Calculated properties

Q: What does PBEsol give for scheelite-type RbTcO₄ (001) (I4₁/a, tetragonal) (6.5 Å slab)?
A: The mean nearest-neighbor separation is 1.909 Å, the slab thickness between the outermost nuclei is 5.091 Å and the shortest interatomic contact is 1.705 Å.

Q: What does PBE give for Fe₂CoPd (110) (P4/mmm, tetragonal) (3.9 Å slab)?
A: The surface energy per unit area is 1.9 J m-2.

Task: estimate the HSE06 result for an ultrathin sheet of WSSe (remark: doubtful).
Answer: electron affinity (EA) 3.3 eV

Q: What does r²SCAN give for rock salt LaAs (110) (Fm3̄m, cubic) (19.7 Å slab)?
A: The surface energy per unit area is 1.2 J m-2.

Q: What does LDA give for SrCaTi₂O₆ (Fm3̄m, cubic)?
A: The calculated bandgap is 1.8 eV.

Q: What does PBE give for B substituting for Ge (site 5 of 7) in SiGe7 (P3m1) (1 in 28)?
A: The calculated occupied-unoccupied gap is 0.000 eV.

Q: What does HSEsol give for zinc blende CdSe (110) (F4̄3m, cubic) (8.8 Å slab)?
A: The calculated E_g^dir is 2.155 eV.
Experimentally, bulk CdSe (sphalerite, F-43m) has a band gap of 1.7 eV (300 K, direct).

Task: estimate the MS2 result for a neutral Al antisite on the In site (next to 4 As) in In₃Al₂P₂As₃ (Cm, monoclinic) (pure-element reservoirs, 30-atom supercell) (remark: doubtful: it includes the strain energy of another functional's geometry).
Answer: E_form -0.7 eV

Task: estimate the WC result for Pb substituting for Bi in rhombohedral BiFeO3 (R3c) (1 in 6) (remark: doubtful: it includes the strain energy of another functional's geometry).
Answer: ΔE_sub 0.7 eV

Q: What does PBE give for LaCuOS (100) (P4/nmm, tetragonal) (4.0 Å slab)?
A: The electron affinity (EA) is 2.9 eV.

Q: What does PBEsol give for CsCl-type RbBr (110) (Pm3̄m, cubic) (17.3 Å slab)?
A: The IP is 5.3 eV.

Task: estimate the r²SCAN result for B-phase VO₂ (100) (17.2 Å slab).
Answer: calculated bandgap 0.0 eV
When VO2 (C2/m) is measured, the band gap is 0.6 eV (give or take 0.1, in a phase that strain holds, at an unstated temperature, by infrared spectroscopy and ellipsometry, on a twinned crystal).

Task: estimate the rev-vdW-DF2 result for an ultrathin sheet of TiTe₂ (R3m, rhombohedral) (1L nanosheet).
Answer: IP 5.5 eV

Q: What does LDA give for Cl replacing Se in a sheet of MoSSe (25% Cl doping) (remark: doubtful)?
A: The cell spin magnetic moment is 0.266 μ_B and the maximum site-projected spin moment is 0.090 μ_B.

Task: estimate the Stillinger-Weber (force field) result for ordered Cd₀.₈Hg₀.₂S (I4̄m2, tetragonal).
Answer: average volume per atom 25 A^3/atom

Q: What does PBE give for TaW (100) (Cmmm, orthorhombic) (9.7 Å slab)?
A: The calculated bandgap is 0.0 eV.

Q: What does PBEsol give for AgCuS (100) (Cmcm, orthorhombic) (3.9 Å slab)?
A: The mean nearest-neighbor separation is 2.223 Å, the slab thickness between the outermost nuclei is 3.040 Å and the shortest interatomic contact is 2.156 Å.

Task: estimate the PBEsol result for Hf₃VO₈ (C2/m, monoclinic).
Answer: maximum site-projected spin moment 0.804 μ_B

Q: What does PBE give for the (101̄0) surface of breithauptite (NiSb) (3.4 Å slab)?
A: The mean nearest-neighbor separation is 2.559 Å, the slab thickness between the outermost nuclei is 1.942 Å and the shortest interatomic contact is 2.559 Å.

Task: estimate the MACE-MPA-0 (machine-learned potential) result for B1 HfC (001) (11.6 Å slab).
Answer: surface energy per unit area 2.0 J m-2
In experiments on HfC (phase not stated), the mean surface energy is 2.13 J/m² (1723 K, multiphase equilibrium).

Q: What does r²SCAN give for anti-CdI2-type CTa₂ (remark: doubtful: it includes the strain energy of another functional's geometry)?
A: The E_form is -0.7 eV/atom.
In experiments on it, the formation enthalpy is -210 kJ/mol (298.15 K).

Task: estimate the LDA result for ordered PbSe₀.₅Te₀.₅ (R3̄m, rhombohedral).
Answer: average volume per atom 30 A^3/atom

Task: estimate the rev-vdW-DF2 result for a neutral B interstitial in TaB (Cmcm, orthorhombic) (Ta-rich environment, 28 atoms per supercell) (remark: doubtful: it includes the strain energy of another functional's geometry).
Answer: E_form 5.7 eV

Task: estimate the optB88-vdW result for WMoS4 (Pmma).
Answer: calculated largest gap near E_F 0.759 eV and calculated occupied-unoccupied gap 0.759 eV
Experimentally, WMoS4 (alloy, P63/mmc) has a band gap of 1.4 eV (photoluminescence at ambient conditions).